DFT results

Cu2SSe2Sn [Cc, #9] was studied in r²SCAN, where its volume equals 22 Å³/atom.
Within r²SCAN, a (110)-oriented Be3Co surface [I4/mmm, #139] is found to have a specific surface energy of 2.9 J m-2.
cryolite-type sodium hexafluoroindate was studied in G0W0 from r2SCAN (with r2SCAN's spin-orbit coupling added), where its minimum vertical band gap from one-shot GW with spin-orbit coupling equals 10.20 eV and its calculated Eg,dir − Eg (G0W0+SOC) equals 0.00 eV.
Fe3Co4Ge2 [P-3m1] was studied in r²SCAN, where its largest atom-resolved magnetic moment equals 3.06 μB, its saturation magnetisation μ_0M_s equals 1.62 T, its magnitude of the spin polarization at the Fermi level equals 41 % and its min(E_non-FM) − EFM equals 103 meV per magnetic atom.
Within r²SCAN, YCuSn2 [P21/m] is found to have a modulus of rigidity of 30 GPa and a Young modulus of 78 GPa.
Ca5Ni3 [I4/mcm, #140] was studied in r²SCAN, where its bulk modulus equals 38 GPa.
Mn2O5P [C2/c, #15] was studied in PBEsol+DMFT at 600 K, where its share of the density of states projected onto magnetic ions at the poorer edge of that gap equals 45 %.
AlCoCsF6 [Imma, #74] was studied in HSE06, where its E_form equals -3.2 eV atom⁻¹.
B2 AlDy was studied in ab initio molecular dynamics (r2SCAN, at a learned potential's melting point), where its volume per atom of the crystalline phase at the predicted melting temperature (DFT-MD) equals 24.33 Å³/atom.
MnRuAs [P-62m] was studied in PBEsol+DMFT at 600 K with a fixed double counting, where its spectral weight on magnetic ions normalised to the total at the poorer edge of the DMFT energy gap, assigned 0 if there is no gap or a broad band sets it equals 0.00 % and its average long-lived magnetic moment of the Mn atoms from DMFT equals 3.58 μB.
Ba2CuIrO6 [I4/m, #87] was studied in r²SCAN, where its volume equals 13 Å³/atom.
When BN (hexagonal (layered), P63/mmc) is measured, the smallest direct gap is 6.42 eV (film, 300 K, photocurrent excitation spectroscopy). Within HSE06, boron nitride [Fm-3m, #225] is found to have a calculated minimum vertical gap between the valence and conduction bands of 7.26 eV.
Within r²SCAN, Hf2Ta2C3 [R-3m] is found to have a volume of 13 Å³/atom.
Within r²SCAN, CrMnO6Y2 [P2_1/c, #14] is found to have a largest atom-resolved magnetic moment of 3.26 μB, a saturation magnetisation μ_0M_s of 0.00 T and a min(E_non-FM) − EFM of -14 meV per magnetic atom.
Ni2HfSi [Fm-3m] was studied in r²SCAN, where its theoretical density equals 10.30 g/cm³, its ΔE vs. competing phases equals 216 meV per atom, its energy of cohesion equals 5.69 eV atom⁻¹ and its Fermi-level density of states equals 0.44 per eV per atom.
Within r²SCAN, ordered NiGe0.125Si0.875 [P-1, #2] is found to have a volume of 12 Å³/atom.
Within HSE06, HfO3Zn [R-3c, #167] is found to have a calculated minimum vertical gap between the valence and conduction bands of 5.28 eV.
La3MnFeS7 [P63] was studied in HSE06, where its calculated minimum vertical gap between the valence and conduction bands equals 2.33 eV.
Experiment gives Ba2NdRuO6 (P21/c) an ordered moment of 2.3 μB (powder, for Nd, 7 K, neutron diffraction). Within r2SCAN+rVV10, Ba2NdRuO6 [C2/m] (remark: 4f moments left out) is found to have a largest atom-resolved magnetic moment of 1.59 μB, a saturation magnetisation μ_0M_s of 0.00 T and a min(E_non-FM) − EFM of -42 meV per magnetic atom.
Within r2SCAN+rVV10, Hf15O32Si [P1, #1] is found to have an E_form of -3.8 eV atom⁻¹.
a (210)-oriented CaSe2Sn surface [P4/mmm, #123] was studied in r2SCAN+rVV10, where its specific surface energy equals 0.6 J m-2.
a (301)-oriented As2CaNi4 surface [P4_2/mnm, #136] (no spin) was studied in r²SCAN, where its work function equals 3.8 eV.
Hf3TiN4 [Cmmm] (double counting: fixed, bands: pbesol, kelvin: 600) was studied in PBEsol+DMFT at 600 K with a fixed double counting, paramagnetic, where its Eg (DMFT, paramagnetic) equals 0.0 eV, its ratio of the DMFT effective mass to the band mass equals 1.18, its γ per formula unit (DMFT) equals 8.3 mJ/(mol K²), its maximum persistent local magnetic moment along one axis in the paramagnetic state (DMFT) equals 0.24 μB and its maximum DMFT instantaneous local moment √⟨m_z²⟩ equals 1.512 μB.
Within r²SCAN, AsMg2P3Sn2 [C2, #5] is found to have a theoretical density of 3.67 g/cm³, a ΔE vs. competing phases of 2 meV per atom and an energy of cohesion of 3.28 eV atom⁻¹.